Crystal & Space group & System & Functional & Mean atomic volume [Å³/atom] & experiment \\
\hline
ordered WS$_{1.5}$Se$_{0.5}$ & P$\bar{3}$m1, #164 & - & PBE+D3(BJ) & 18.0 & - \\
Mg$_2$Pb & Fm$\bar{3}$m, #225 & +1.5% strain applied along the [001] axis & PET-OMat-S (machine-learned potential) & 27.7 & unstrained Mg2Pb (Fm-3m): volume = 26.62 Å³/atom (diffraction) \\